First-principles data

When MgZr4C3N2 (P3m1) is calculated with r2SCAN meta-GGA, the V/N is 13 Å³ per atom.

We ran r2SCAN meta-GGA on orthorhombic cobalt monoboride (#63) and found that its V/N is 8 Å³ per atom. When CoB (Pnma) is measured, the volume is 7.86 Å³/atom (diffraction).

We ran r2SCAN meta-GGA on orthorhombic Nd3Cu4Ge4 (#71) and found that its V/N is 19 Å³ per atom.

We ran r2SCAN meta-GGA on hexagonal Sr2CaH6 (#189) and found that its V/N is 14 Å³ per atom.